BaMgSO in Cmcm | AM05 | harmonic average of the effective mass of holes over crystal directions: 0.770 mₑ
rhombohedral ordered PbMgS1.5Se0.5 in R-3m | r²SCAN | harmonic average of the effective mass of holes over crystal directions: 0.318 mₑ
triclinic In2AsPSe8 in P1 | vdW-DF-cx | volume per atom: 28.1 Å^3/atom
trigonal SnNa2STe2 in P3m1, in the Ag2SnSTe2 lattice | PET-OMAD-S (machine-learned potential) | frequency of the lowest Γ-point optical mode (negative values denote imaginary frequencies): 85.96 cm⁻¹
NbMoCN in R3m, at 5 GPa | TPSS | volume per atom: 10.8 Å^3/atom
PtSeO4 in I-4 | PET-MAD-S 1.6 (machine-learned potential) | frequency of the lowest Γ-point optical mode (negative values denote imaginary frequencies): 161.1 cm⁻¹ | mean phonon thermal conductivity κ_ph at a temperature of 300 K: 13.06 W m⁻¹ K⁻¹ | 300 K lattice thermal conductivity (LTC) transverse to the c axis: 17.43 W m⁻¹ K⁻¹ | c-axis lattice thermal conductivity at 300 K: 4.323 W m⁻¹ K⁻¹ | mean κ_lat of the monoisotopic crystal at T = 300 K: 13.14 W m⁻¹ K⁻¹
monoclinic ordered CdS0.75Se0.25 in Cm | PET-OMAD-S (machine-learned potential) | volume per atom: 25.6 Å^3/atom
hexagonal YZnGa intermetallic in P6_3mc, 4 GPa | MS-B86bl | volume per atom: 19.2 Å^3/atom
trigonal carborundum (SiC) in P3m1, +1.5% biaxial strain parallel to (11-20) | GFN1-xTB (tight binding) (remark: without LO-TO splitting) | highest optical phonon frequency at Γ: 734 cm⁻¹ [expt.: unstrained SiC (3C (zinc blende), F-43m): highest zone-centre phonon = 797.5 cm⁻¹ (292 K, FTIR reflectance)]
kesterite-type copper zinc tin sulfide, -2.4% biaxial strain parallel to (001) | r²SCAN | strain component in the direction normal to (001): 2.954 %
ScGeTe3 in P-31m | SevenNet-0+D3(BJ) (machine-learned potential) (remark: without LO-TO splitting) | highest optical phonon frequency at Γ: 218 cm⁻¹
monoclinic HfZr2O6 (hafnium zirconium oxide) in Cm | r²SCAN | ε(0): 21.7